Task: estimate the r2SCAN result for C5 Si1 Sn2 (Pmm2).
Answer: mean atomic volume 13.0 Å3/atom

Task: estimate the r2SCAN result for Y8C2BiPb3 (Amm2).
Answer: mean atomic volume 26.6 Å3/atom

Task: estimate the r2SCAN result for Mo3Rh (Pm-3n) (+1.5% biaxial strain in the (110) plane).
Answer: mean atomic volume 15.5 Å3/atom

Q: What does PBEsol give for Ag1 Cu4 Ni2 (Imm2)?
A: The mean atomic volume is 11.8 Å3/atom.

As measured, Ge (Fd-3m) has a volume of 22.64 Å³/atom (298 K, diffraction).
Q: What does OFR2 give for Ge (Pm-3n)?
A: The mean atomic volume is 18.8 Å3/atom.

Task: estimate the PBEsol result for Co3 Ni4 Pd1 (C2/m) (-1% biaxial strain in the (100) plane).
Answer: mean atomic volume 10.9 Å3/atom

Task: estimate the HSE06 result for Hg2 Mg1 Te4 Zn1 (P4̄m2).
Answer: mean atomic volume 33.3 Å3/atom

Task: estimate the r2SCAN result for Co2 Fe3 Ni7 (C2) (+2% biaxial strain in the (001) plane).
Answer: mean atomic volume 11.2 Å3/atom

Task: estimate the r2SCAN result for Ca1 Cu1 P1 (Amm2).
Answer: mean atomic volume 18.5 Å3/atom

Q: What does LDA give for MgZrS2 (P63/mmc)?
A: The mean atomic volume is 16.8 Å3/atom.

In the lab, unstrained TaO2 (I41/a) shows a volume of 11.31 Å³/atom (diffraction).
Task: estimate the r2SCAN result for rutile-type TaO₂ (+0.75% uniaxial strain along [100]).
Answer: mean atomic volume 11.8 Å3/atom

Task: estimate the r2SCAN result for Al1 Fe1 Na2 O4 (P2/m).
Answer: mean atomic volume 9.9 Å3/atom